First-principles data

Calculations on NiPt [Amm2] (+1% uniaxial strain along [001]) with WC yield a net spin moment of 0.55 μB/atom. When unstrained Ni0.5Pt0.5 (alloy, Fm-3m) is measured, the saturation moment per atom is 0.22 μB (average moment per atom). Calculations on Co<sub>3</sub>AsO<sub>8</sub> [R-3m] with PET-OMat-S (machine-learned potential) yield a G<sub>H</sub> of 59.73 GPa, a Hill Young's modulus E<sub>H</sub> of 149.7 GPa, an elastic constant C<sub>11</sub> of 158.3 GPa, an elastic constant C<sub>12</sub> of 66.19 GPa, an elastic constant C<sub>13</sub> of 52.08 GPa and an elastic constant C<sub>33</sub> of 266.9 GPa. Calculations on intermetallic Mn<sub>3</sub>FeCo<sub>2</sub> [P4/mmm] with r2SCAN yield a net spin moment of 2.33 μB/atom. Calculations on Co<sub>5</sub>Al<sub>4</sub>Si (cobalt aluminum silicide) [P4/mmm] with PET-OMat-S (machine-learned potential) yield a K<sub>0</sub> of 181 GPa.